Computed values

[DFT-LDA] NiAs-type ScTe (space group P63/mmc), +3% uniaxial strain along [11-20], other dimensions held: electronic density of states near the Fermi level (within about 0.2 eV) = 0.822 states/eV per atom, E_strain = 7.277 meV per atom, uniaxial normal stress (compression negative) = 3.014 GPa
[GW (G₀W₀@r²SCAN)] Rb2AuH5 (space group I4mm, tetragonal), +2.4% biaxial strain in the (001) plane: calculated minimum vertical band gap = 3.787 eV
[rVV10] Hf2SnSSe5 (space group Cm, monoclinic), +3% uniaxial strain along [010], other dimensions held: E_strain = 7.141 meV per atom, uniaxial normal stress (compression negative) = 2.858 GPa
[AM05] BaGa4Si3 (space group P4/mmm), on the lattice of BaGa4Al3: electronic density of states near the Fermi level (within about 0.2 eV) = 0.350 states/eV per atom
[HSEsol] In3BP3As (space group R3m, rhombohedral): mean atomic volume = 22.2 Å³/atom
[r²SCAN-L] Pd2InTi (space group P4/mmm, tetragonal): electronic density of states near the Fermi level (within about 0.2 eV) = 0.590 states/eV per atom, Fermi velocity averaged over the Fermi surface = 3.381 10⁵ m/s
[WC] Hf3Si2 (space group P4/mbm), +1% biaxial strain in the (001) plane: electronic density of states near the Fermi level (within about 0.2 eV) = 0.727 states/eV per atom
[DFT (PBEsol)] Sr2AgO4 (space group I4/mmm, tetragonal): single-crystal elastic constant C33 = 244.7 GPa, single-crystal elastic constant C44 = 51.11 GPa, isotropic Poisson ratio (VRH) = 0.283, polycrystalline longitudinal sound velocity = 5.781 km s⁻¹, v_t (polycrystal) = 3.180 km s⁻¹, Debye temperature (elastic) = 435.6 K
[DFT-LDA] Pb4GeSn3 (space group Cm, monoclinic) (remark: doubtful: it includes the strain energy of another functional's geometry): E_f = 0.20 eV/atom
[GW (G₀W₀@PBEsol)] Fe2AlSi (space group P4/mmm), -3.6% biaxial strain in the (100) plane: electronic density of states near the Fermi level (within about 0.2 eV) = 0.783 states/eV per atom, Fermi velocity averaged over the Fermi surface = 3.083 10⁵ m/s
[DFT (PBEsol)] Ba2LaAsO6 (space group Fm-3m, cubic) (remark: doubtful: two programs disagree under PBEsol): frequency of the lowest Γ-point optical mode (negative values denote imaginary frequencies) = 36.66 cm-1, average κ_L at room temperature = 3.356 W/m·K, average lattice thermal conductivity of the isotopically pure crystal at room temperature = 3.361 W/m·K
[DFT (PBEsol)] Na2H2ClF3 (space group Pm, monoclinic), +1.5% biaxial strain in the (001) plane: frequency of the lowest Γ-point optical mode (negative values denote imaginary frequencies) = 58.92 cm-1
[HSE06 hybrid DFT] Pd2Zn3 (space group P-3m1, trigonal): E_f = -0.49 eV/atom
[r2SCAN meta-GGA] Ag2ZnPbO4 (space group I-4, tetragonal): mass density = 7.429 g/cm3, mean distance to the closest neighbouring atom = 2.069 angstrom, lattice parameter a = 5.330 angstrom, c-axis lattice parameter = 8.689 angstrom, mean O-site bond distance (CN = 4) = 2.187 angstrom
[HSE06 hybrid DFT] Ca4BiTe2Br (space group I4/mmm, tetragonal) (remark: without LO-TO splitting): ω_max(Γ) = 180 cm-1
[HSE06 hybrid DFT] Cd5Se4Te (space group R-3m, rhombohedral): calculated energy gap = 0.00 eV [observed: CdSe0.8Te0.2 (alloy, P63mc): band gap = 1.56 eV (film, optical absorption)]